PBE0 predicts that LaYbH2O4 (space group Pm) (remark: doubtful: it includes the strain energy of another functional's geometry) has a mixing enthalpy with respect to P21/m YbHO2 and P21/m LaHO2 of 31.04 meV atom⁻¹.
r²SCAN gives Gd2CuO4 (gadolinium copper oxide) (space group I4/mmm, #139) a volume of 12.8 Å³/atom. Measurements on it find a volume of 12.75 Å³/atom (diffraction).
PET-OMAD-S (machine-learned potential) gives ordered In0.25Al0.75Sb (space group Cm, #8) a volume of 30.4 Å³/atom.
r2SCAN+SOC gives Sn substituting for Ge in BaIn4Ge2 (space group P42/mnm) (1 in 8) an electronic DOS in a window of about ±0.4 eV centered on the Fermi energy of 0.446 states/eV per atom.
HSE06 gives the (100) surface of ScRhPtSn (space group I-4m2) (4.2 Å film) a calculated E_g of 0.00 eV.
HSEsol predicts that Cu_Ca in CaInAlF6 (calcium indium aluminum fluoride) (space group P312, #149) (site fraction 1/6) has a calculated gap between the highest occupied and lowest unoccupied levels of 2.900 eV, a cell spin magnetic moment of 1 μ_B and a largest atomic spin magnetic moment of 0.836 μ_B.
PBEsol gives a (100)-oriented surface of Mo2N (molybdenum nitride) (space group Pmmn, #59) (4.3 Å thin film) an electronic DOS in a window of about ±0.2 eV centered on the Fermi energy of 0.578 states/eV per atom.
SevenNet-l3i5 (machine-learned potential) predicts that Ti3Co2Cu intermetallic (space group P-3m1, #164) has a volume of 13.3 Å³/atom.